DFT results

| crystal | space group | case | theory | cell volume per atom [Å³ per atom] | observed |
|---|---|---|---|---|---|
| BrCu3I2 | Cm, #8 | Imm2 configuration | vdW-DF | 28.3 | - |
| Al2Mo | P4/mmm, #123 | - | DFT-PBEsol | 18.7 | - |
| BaNi4Sr | Pnma, #62 | - | DFT-PBE | 17.8 | - |
| HfSi2Ti | Cmmm, #65 | - | DFT-PBEsol | 15.6 | - |
| cerussite (PbCO3) | Pnma | +2% biaxial strain in the (001) plane | MACE-MPA-0 (machine-learned potential) | 14.6 | unstrained PbCO3 (Pnma): volume 13.50 Å³/atom (diffraction) |
| Cu3InO2 | Pmma, #51 | pressurized to 16 GPa | MACE-MPA-0 (machine-learned potential) | 12.4 | - |
| CHfSeZr | R3m, #160 | biaxial ε∥ = -2.4%, (0001) plane | SevenNet-0 (machine-learned potential) | 15.9 | - |
| C3TaTiW | I4mm, #107 | - | DFT-PBE | 10.7 | - |